Computed values

Task: estimate the MACE-MPA-0 (machine-learned potential) result for TiNi₂Al₃ (P-3m1, No. 164).
Answer: atomic volume 14 Å³ per atom

Task: estimate the DFT (PBE) result for antifluorite Mg₂Pb ((001) in-plane biaxial strain of +1.5%, no out-of-plane cell relaxation) (remark: without LO-TO splitting).
Answer: maximum zone-center phonon frequency (no LO-TO splitting) 189 cm^-1

Q: What does PBEsol+U give for AgInW₂O₈ (I-4, No. 82) (remark: doubtful)?
A: The hole effective mass (harmonic mean over directions) is 8.359 m_e.

Task: estimate the LDA+SOC result for RuCu₃ (P4/mmm, No. 123) (shear strain of +4.5% between the [110] and [001] directions).
Answer: DOS within ~0.2 eV of E_F 0.798 states/eV per atom and average Fermi velocity 4.173 10⁵ m/s

Task: estimate the HSE06@PBE result for Ga₅AlAs₆ (P3m1, No. 156) (uniaxial strain ∥ [1-100]: -1.6%).
Answer: computed VBM–CBM gap 1.0 eV

Task: estimate the DFT (PBE) result for VW₄Si₁₀ (I4/mmm, No. 139) ((100) in-plane biaxial strain of +2%, no out-of-plane cell relaxation).
Answer: average nearest-neighbor distance ⟨d_NN⟩ 2.626 Å, shortest Si–neighbor distance in the first coordination shell 2.537 Å and longest Si bond length in the first coordination shell 2.734 Å

Experiment gives GeTe (distorted rock salt, R3m) a band gap of 0.6 eV.
Task: estimate the DFT (PBEsol) result for orthorhombic GeTe.
Answer: computed VBM–CBM gap 0.4 eV

Task: estimate the revPBE result for Rb₄SnO₄ (P-1, No. 2).
Answer: computed VBM–CBM gap 2.3 eV

Q: What does DFT (PBEsol) give for MgHg₃ZnTe₅ (Imm2, No. 44) (-1.5% equibiaxial strain in (100))?
A: The lattice parameter along the a axis is 4.607 Å, the b-axis length is 4.476 Å, the c-axis lattice parameter is 31.44 Å, the density ρ is 6.811 g/cm^3, the average nearest-neighbor distance ⟨d_NN⟩ is 2.742 Å and the shortest Zn–neighbor distance in the first coordination shell is 2.644 Å.

Q: What does PBE+D3(BJ) give for NbWS4 (P-6m2) (-1% biaxial strain in the (0001) plane)?
A: The atomic volume is 18 Å³ per atom.

Q: What does DFT (r2SCAN) give for CoNi₂Fe₂ (R3m, No. 160) (remark: doubtful: it includes the strain energy of another functional's geometry)?
A: The formation energy is 0.0 eV atom⁻¹.

Task: estimate the DFT (PBEsol) result for CdHgTe₂ (R3m, No. 160).
Answer: lattice parameter along the a axis 4.612 Å, c-axis lattice parameter 45.07 Å, density ρ 6.820 g/cm^3 and average nearest-neighbor distance ⟨d_NN⟩ 2.820 Å